With DFT (LDA), we obtain for ordered ZnS$_{0.5}$Se$_{0.5}$ (#156) (-3.6% biaxial strain parallel to (0001), zero out-of-plane strain) a computed energy gap of 1.63 eV.
With DFT (PBEsol), we obtain for HfZr2TiO8 (P-42m) (+1.5% uniaxial strain along [001]) an atomic volume of 10.8 Å³ per atom.
With SevenNet-l3i5 (machine-learned potential), we obtain for Pb$_2$TiSnO$_6$ (#123) a polycrystalline shear modulus in the Voigt-Reuss-Hill approximation of 78.86 GPa, a VRH-averaged elastic modulus E of 201.9 GPa, an elastic stiffness constant C$_{11}$ of 261.6 GPa, an elastic stiffness constant C$_{12}$ of 93.14 GPa, an elastic stiffness constant C$_{13}$ of 98.63 GPa and an elastic stiffness constant C$_{33}$ of 274.6 GPa.
Calculations on NbTiN$_2$ (#123) (ε$_{biax}$ = +1% in the (100) plane) with MACE-MPA-0 (machine-learned potential) yield an E(ε) − E(0) of 2.633 meV per atom and an average in-plane normal stress (+ tensile, − compressive) of 4.032 GPa.
Calculations on a free-standing 2D crystal of Sb$_3$GaSe$_4$Te$_2$ (+3% in-plane biaxial strain) with DFT (PBE) (remark: doubtful) yield an ionisation energy of 4.98 eV.
Calculations on PbSbAsO$_6$ (#163) (+2.4% biaxial strain parallel to (0001), zero out-of-plane strain) with DFT (LDA) yield a CBM effective mass of 0.35 mₑ.
Calculations on CuPt-ordered In$_{0.5}$Al$_{0.5}$P with PET-OMAD-S (machine-learned potential) yield a heat of formation of -0.36 eV atom⁻¹.
Calculations on TiO2 (P42/mnm) (on the lattice of ZrO2) with DFT (PBEsol) yield a polycrystalline shear modulus in the Voigt-Reuss-Hill approximation of 55.40 GPa, a VRH-averaged elastic modulus E of 121.1 GPa, an elastic stiffness constant C$_{11}$ of 90.06 GPa, an elastic stiffness constant C$_{12}$ of -16.59 GPa and an elastic stiffness constant C$_{13}$ of 66.03 GPa. As measured, unstrained TiO2 (rutile, P42/mnm) has a Young's modulus of 283 GPa (ceramic). As measured, unstrained TiO2 (tetragonal) has a shear modulus of 113 GPa (polycrystal, 293 K).
Calculations on ScIn2AlO6 (R3) with SevenNet-l3i5+D3(BJ) (machine-learned potential) yield an elastic stiffness constant C$_{44}$ of 79.48 GPa, a VRH Poisson's ratio of 0.299, a polycrystalline P-wave velocity of 6.925 km/s, a polycrystalline shear wave velocity of 3.708 km/s and a Debye temperature Θ$_D$ from the average sound velocity of 548.2 K.
Calculations on Y$_2$AlGaO$_6$ (#146) with DFT (PBEsol) yield a heat of formation of -3.11 eV atom⁻¹.
With LAK, we obtain for Nb$_4$Co$_7$Ge$_6$ (#229) (remark: doubtful: it includes the strain energy of another functional's geometry) a heat of formation of -0.15 eV atom⁻¹.
With DFT (r2SCAN), we obtain for L10 TiRh (ε$_{biax}$ = +2.4% in the (001) plane) an electronic DOS in a window of about ±0.2 eV centered on the Fermi energy of 1.216 states/eV per atom, a mean Fermi velocity ⟨v$_F$⟩ of 3.619 10⁵ m/s and an average in-plane normal stress (+ tensile, − compressive) of 2.670 GPa.
Calculations on Mg5S4Se (I4/mmm) with SevenNet-0 (machine-learned potential) yield a lowest zone-center optical phonon frequency (negative if imaginary) of 73.70 cm⁻¹.
With HSE06@PBE, we obtain for SnWO$_5$ (#6) (ε$_{biax}$ = -0.75% in the (001) plane) a computed min. direct gap of 2.763 eV.
Calculations on alpha-PbO (P4/nmm) with DFT (LDA) yield an atomic volume of 19.4 Å³ per atom. In experiments on it, the volume is 19.67 Å³/atom (182 K, diffraction).
Calculations on Sr2RuSnO6 (P4/mmm) (at 4 GPa) with PET-OMat-S (machine-learned potential) (remark: not the ground state) yield an atomic volume of 12.9 Å³ per atom.
With DFT (PBEsol), we obtain for NiPd (#166) (at 3 GPa) a lattice parameter a of 2.643 Å, a length of lattice vector c of 12.47 Å, a mass per unit volume of 10.90 g/cm^3, an average nearest-neighbor distance of 2.578 Å and an average nearest-neighbor distance at the 12-coordinate Ni site of 2.611 Å.
Calculations on TaWC$_2$ (#44) with DFT (PBEsol) yield a heat of formation of -0.24 eV atom⁻¹.
Calculations on InAlPSb (R3m) (+1% uniaxial strain along [11-20]) with DFT (PBE) (remark: without LO-TO splitting) yield a highest Γ-point phonon frequency of 397 cm⁻¹.
Calculations on La$_2$Ge (#194) with SevenNet-0 (machine-learned potential) yield a heat of formation of -0.56 eV atom⁻¹.
With DFT (LDA), we obtain for MnFeCo (#156) (+2.4% [11$\bar{2}$0] uniaxial strain) a magnetization M of 0.00 μ_B/atom.
Calculations on K3NaCuCl6 (R-3m) with SCAN yield a computed energy gap of 0.00 eV.
Calculations on Sr$_2$ScNbO$_6$ (#139) with DFT (PBEsol) yield a mass per unit volume of 5.180 g/cm^3, an average nearest-neighbor distance of 2.143 Å, a lattice parameter a of 5.701 Å and a length of lattice vector c of 16.14 Å.
With hybrid DFT (HSE06), we obtain for RbKH$_4$N$_2$ (#6) (+1.5% [100] uniaxial strain, lateral dimensions fixed) a computed energy gap of 3.65 eV.
Calculations on TiSiO$_4$ (#216) with PBE+rVV10L (remark: without LO-TO splitting) yield a highest Γ-point phonon frequency of 1059 cm⁻¹.
Calculations on CrVTe4 (P2/m) (+5.4% shear strain between [010] and [001]) with rev-vdW-DF2 yield an electronic DOS in a window of about ±0.2 eV centered on the Fermi energy of 0.722 states/eV per atom, a spin polarization around the Fermi energy of 66.95 %, a highest spin magnetic moment among all atomic sites of 2.671 Bohr magnetons, an E(ε) − E(0) of 5.609 meV per atom and a τ of 1.264 GPa.
With optB88-vdW+U, we obtain for Rb$_2$MnF$_6$ (#225) (+1.6% biaxial strain parallel to (111), zero out-of-plane strain) a magnetization M of 0.33 μ_B/atom.
With DFT (PBE), we obtain for Fe$_2$CoB (#82) an atomic volume of 9.6 Å³ per atom.
With MACE-MPA-0 (machine-learned potential), we obtain for Hg$_3$Sb$_2$P$_4$ (#215) (remark: without LO-TO splitting) a highest Γ-point phonon frequency of 203 cm⁻¹.
With GFN1-xTB (tight binding), we obtain for In2Al3P2As3 (R3m) (at 2 GPa) an atomic volume of 22.8 Å³ per atom.
With PET-OMAD-S (machine-learned potential), we obtain for NbCu (#221) an atomic volume of 14.8 Å³ per atom.
With r2SCAN+rVV10, we obtain for WZrS$_2$Te$_2$ (#6) (+2.4% [010] uniaxial strain) an electronic DOS in a window of about ±0.4 eV centered on the Fermi energy of 0.295 states/eV per atom.